With TM, we obtain for RbCdIrBr5Cl (P1) a mean atomic volume of 33.0 Å^3/atom.

Calculations on BiInO3 (bismuth indate) (R3c) with MACE-MPA-0+D3(BJ) (machine-learned potential) yield a formation enthalpy of -1.63 eV/atom.

Calculations on SiGe (P21) (-1% uniaxial strain along [100]) with r2SCAN meta-GGA yield a maximum distance from Ge to its first-shell neighbors of 2.474 Å and a mean transverse strain ε_trans of 0.166 %.

Calculations on BN (F-43m) (+2% uniaxial strain along [001]) with DFT (PBEsol) yield a mean atomic volume of 5.9 Å^3/atom. As measured, unstrained BN (F-43m) has a volume of 5.91 Å³/atom (diffraction).

Calculations on PbSnSeTe (P21/m) with HSE06 hybrid DFT yield a mean nearest-neighbour (NN) distance of selenium for a coordination number of 6 of 3.069 Å.

Calculations on ZrSc3Mo6Cr2 (R3m) with DFT-LDA yield an electronic DOS in a window of about ±0.4 eV centered on the Fermi energy of 1.027 states/eV per atom.

With PET-OMAD-S (machine-learned potential), we obtain for CaZr2Pt2 (I4/mmm) a wavenumber of the lowest-lying optical phonon at the Brillouin zone centre (negative if imaginary) of 99.27 cm⁻¹.

With DFT (PBEsol), we obtain for Y2In2Se3S3 (P1) a mean electronic dielectric constant ε∞ of 8.839 and an isotropically averaged refractive index n(λ → ∞) of 2.973.

Calculations on Nb5Ru (P4/mmm) with PET-OMat-S (machine-learned potential) yield a bulk elastic modulus of 192 GPa.

With DFT (PBEsol), we obtain for Ta2WNi (P4/mmm) an electronic DOS in a window of about ±0.2 eV centered on the Fermi energy of 0.940 states/eV per atom and a mean Fermi speed of 3.243 10⁵ m/s.

With r2SCAN meta-GGA, we obtain for Al3NiPt4 (I4/mmm) an electronic DOS in a window of about ±0.4 eV centered on the Fermi energy of 0.404 states/eV per atom and a highest Γ-point phonon frequency of the simulation cell of 350.4 cm⁻¹.

Calculations on Al4P3As (Amm2) with DFT (PBEsol) yield an isotropic aggregate VP of 7.220 km/s, a transverse acoustic velocity vT in polycrystalline form of 4.026 km/s and a Debye temperature from elastic constants of 483.6 K.

Calculations on NaRhS2 (P-3m1) (+1% uniaxial strain along [11-20]) with PBE0 yield a theoretical VBM–CBM gap of 2.79 eV.

With LDA (VWN), we obtain for Mo2IrRh (I4/mmm) an electronic DOS in a window of about ±0.2 eV centered on the Fermi energy of 0.532 states/eV per atom and a mean Fermi speed of 6.968 10⁵ m/s.

Calculations on CsBrF2 (Pnnm) with r2SCAN+D4 yield a theoretical VBM–CBM gap of 3.94 eV.

With WC, we obtain for B2 VRu (Pm-3m) an electronic DOS in a window of about ±0.4 eV centered on the Fermi energy of 1.615 states/eV per atom.